InGaN2 (space group P3m1), (0001) in-plane biaxial strain of -0.75% by PET-OMAD-S (machine-learned potential) (remark: without LO-TO splitting) => maximum zone-center phonon frequency (no LO-TO splitting) 647 cm^-1
Ta2O5 (space group C2/m), (100) in-plane biaxial strain of +1% by PBE => largest O–ligand distance in the first coordination shell 2.082 angstrom, out-of-plane strain ε⊥ for the (100) orientation -0.557 %
TlI (space group F-43m) by r2SCAN+rVV10 => density 4.628 g/cm³, average distance from each atom to its closest neighbor 3.380 angstrom, cell length a 7.805 angstrom, shortest Tl–X distance (X any atom) 3.380 angstrom; vs expt.: TlI (Cmcm): density 7.1 g/cm³ (298 K)
GaAl4N5 (space group R3m) by LDA => hole eff. mass (directional harmonic avg.) 0.805 mₑ
Sn3C2Ge (space group I-4m2), uniaxially strained by +1% along [110] by PET-OMAD-S (machine-learned potential) => average volume per atom 19.6 A^3/atom
body-centered cubic Rb by r2SCAN => bulk modulus 3 GPa; vs expt.: bulk modulus 2.5 GPa (bcc)
Ge3Sn3Si2 (space group Cm), at 1.5 GPa by PET-OMat-S (machine-learned potential) => average volume per atom 28.1 A^3/atom
Li4NH (space group I41/a) by PBEsol => cell length a 4.811 angstrom, c-axis lattice parameter 9.812 angstrom, density 1.251 g/cm³, average distance from each atom to its closest neighbor 1.926 angstrom; vs expt.: a = 4.886, c = 9.918 Å (tetragonal low-temperature phase, 298 K, powder XRD)